Simulation summary

crystal  space group  functional  cell volume per atom [Å^3/atom]  lab value
AlVO4-type AlPO₄  -  DFT-r2SCAN  10.2  AlPO4 (P3121): volume = 12.89 Å³/atom (diffraction)
Fe₂Ge₃  R3̄c  DFT-r2SCAN  15.6  -
C₁₂H₆O₂Br₄  C2  r2SCAN+rVV10  13.4  volume = 13.63 Å³/atom (90 K, diffraction)
SrRh₄Bi₁₂  Im3̄  r2SCAN+rVV10  27.2  -